compound & symmetry & system & method & remark & result & lab value \\
\hline
L10 TiGa & - & (101) surface plane & r2SCAN+rVV10 & - & surface energy 1.94 J m-2 & - \\
BaLaAl$_{4}$H & P3m1 & - & r²SCAN & - & net magnetic moment μ 0.00 Bohr magnetons per atom & - \\
Rh$_{3}$Ga$_{2}$Ge$_{5}$ & I4/mmm & - & r²SCAN & - & enthalpy of formation -0.40 eV per atom & - \\
SiO2: α-quartz with 1 N added and 2 O removed, in charge state +1, structure 90daf1 & - & - & our DFT code (PBEsol) & - & energy relative to the starting structure -0.26 eV & - \\
orthorhombic ZnGeN$_{2}$ & - & - & HSE06+D3 & - & computed direct gap E$_{g}$^dir 3.44 eV; mass density 6.21 g/cm^3; energy above the convex hull of competing phases -225 meV per atom & band gap = 3.2 eV \\
Ga$_{9}$Al$_{7}$O$_{24}$ & R3 & - & r²SCAN & - & mass density 5.47 g/cm^3; energy above the convex hull of competing phases 17 meV per atom; cohesive energy of the solid 5.58 eV per atom & - \\
Ra3Sc2O6 & Pc & - & HSE & - & computed direct gap E$_{g}$^dir 3.39 eV & - \\
LuNiC$_{2}$ & Amm2 & - & r2SCAN+rVV10 & - & mass density 9.46 g/cm^3; energy above the convex hull of competing phases -52 meV per atom; cohesive energy of the solid 6.67 eV per atom; density of states at the Fermi level 0.22 per eV per atom & - \\
ThCu$_{2}$P$_{2}$ & P$\bar{3}$m1 & (0001) surface plane & r2SCAN+rVV10 & - & surface energy 0.86 J m-2 & - \\
B in the Si(001) surface at a strain of −4% and I chemical potential Δμ = −0.25 eV & - & - & our DFT code (LDA) & - & potential at the clearing threshold -1.08 eV; average surface stress σ$_{s}$ -0.0527 N/m; distance in Δμ to the closest phase boundary 0.79 eV; segregation energy E$_{seg}$ 0.197 eV & - \\
Pt/Ru(0001) under −2% strain at 300 °C and 3000 Pa & - & - & our DFT code (PBE) & counted from water less hydrogen & energy of O* 1.96 eV & - \\
Ge: germanium with 2 N and 1 Si added, in charge state +2, structure f9b26f & - & - & our DFT code (PBEsol) & - & energy relative to the starting structure -0.98 eV & - \\
HfNF & P2$_{1}$/c & - & r²SCAN & - & enthalpy of formation -2.85 eV per atom & - \\
BaPrNi$_{2}$ & Pmmn & NM calculation & r²SCAN & - & enthalpy of formation -0.08 eV per atom & - \\
fourfold-coordinated vacancy adjacent to Sn and Nb in HfO$_{2}$ at Δμ(O) = −1 eV & - & - & HSE & - & first-electron thermal trap depth below the CBM 2.96 eV; optical trap depth of the first electron 4.12 eV; effective correlation energy U -0.240 eV & - \\
ThCr2Si2-type LaIr$_{2}$Si$_{2}$ & - & - & r²SCAN & - & enthalpy of formation -1.12 eV per atom & - \\
Rb$_{2}$CdSiO$_{4}$ & I$\bar{4}$ & - & r²SCAN & - & enthalpy of formation -2.19 eV per atom & - \\
Hf$_{2}$GaSb$_{3}$ & P$\bar{4}$m2 & - & GGA-PBE & - & net magnetic moment μ 0.00 Bohr magnetons per atom & - \\
Y$_{4}$Sn$_{2}$C & I4/mmm & (001) surface plane & PET-MAD & - & E$_{ads}$(N$_{2}$, molecular) (MLIP energies and geometries) -0.31 eV & - \\
AgMo$_{6}$S$_{8}$ & R$\bar{3}$ & (11$\bar{2}$0) surface plane & r²SCAN & - & vacuum work function 5.40 eV & - \\
LiAlS$_{2}$ & P1 & - & DD-RSH-CAM & - & computed E$_{g}$^dir − E$_{g}$ (DD-RSH-CAM) 0.03 eV & - \\
germanium containing 10^20.45 gallium atoms per cm³, grown in a 10^−4 bar hydrogen atmosphere at 700 °C and then heat-treated at 600 °C & - & - & VASP (PBEsol with hybrid band edges) & in holes, at the solubility limit & log₁₀(doping limit/cm⁻³) 20.49 & - \\
YOF & P2$_{1}$/c & - & r2SCAN+D4 & - & volume per atom 14.1 Å3/atom & YOF (R-3m): volume = 13.10 Å³/atom (diffraction) \\
Sr$_{2}$Ti$_{2}$As$_{2}$H$_{3}$ & I4/mmm & - & r2SCAN+rVV10 & - & net magnetic moment μ 0.00 Bohr magnetons per atom & - \\